Task: estimate the PBEsol result for Ga3Al3N3As2P (P31m) ((0001) plane strained biaxially by -2.4%).
Answer: lattice constant a 5.991 Å, lattice constant c 6.000 Å, density 4.567 g/cm³, mean distance to the nearest neighbour 2.037 Å, shortest distance from As to its first shell of neighbours 2.331 Å and longest distance from As to its first shell of neighbours 2.427 Å

Q: What does PBE give for CoNiF4 (Cmmm)?
A: The lattice constant a is 6.688 Å, the lattice constant b is 6.694 Å, the lattice constant c is 3.152 Å, the density is 4.557 g/cm³ and the mean distance to the nearest neighbour is 2.029 Å.

Experimentally, CaTe (Fm-3m) has a = 6.34 Å (rock-salt, 298 K) and a density of 4.33 g/cm³ (B1).
Q: What does PBEsol give for rock-salt CaTe?
A: The lattice constant a is 6.300 Å, the density is 4.455 g/cm³ and the mean distance to the nearest neighbour is 3.150 Å.

Task: estimate the PBE+U result for Ba3CoGe5O14 (P321).
Answer: lattice constant a 8.598 Å and lattice constant c 5.370 Å

Q: What does PBEsol give for Sn2Si3Ge5 (C2)?
A: The lattice constant a is 12.82 Å, the lattice constant b is 5.760 Å, the lattice constant c is 9.070 Å, the density is 4.782 g/cm³, the mean distance to the nearest neighbour is 2.446 Å and the β of the conventional cell is 134.7 °.

Q: What does PBEsol give for La2YScO6 (Amm2) (at 15 GPa)?
A: The lattice constant a is 3.724 Å, the lattice constant b is 8.938 Å, the lattice constant c is 8.090 Å, the density is 6.262 g/cm³, the mean distance to the nearest neighbour is 2.147 Å and the shortest distance from La to its first shell of neighbours is 2.283 Å.

In experiments on Na2CuP (Cmcm), a = 8.67, b = 6.98, c = 5.3 Å (on the paper's own axes).
Task: estimate the PBEsol result for Na2CuP (Cmcm) (-1.2% uniaxial strain parallel to [100]).
Answer: lattice constant a 8.528 Å, lattice constant b 6.889 Å, lattice constant c 5.188 Å, density 3.062 g/cm³, mean distance to the nearest neighbour 2.559 Å and shortest distance from Na to its first shell of neighbours 2.899 Å

In experiments on LaCoAsO (P4/nmm) at ambient pressure, a = 4.053, c = 8.462 Å (powder XRD).
Q: What does PBEsol give for LaCoAsO (P4/nmm) (at 4 GPa)?
A: The lattice constant a is 3.964 Å, the lattice constant c is 8.183 Å, the density is 7.457 g/cm³, the mean distance to the nearest neighbour is 2.314 Å and the mean distance from the Co site to its 4 nearest neighbours is 2.297 Å.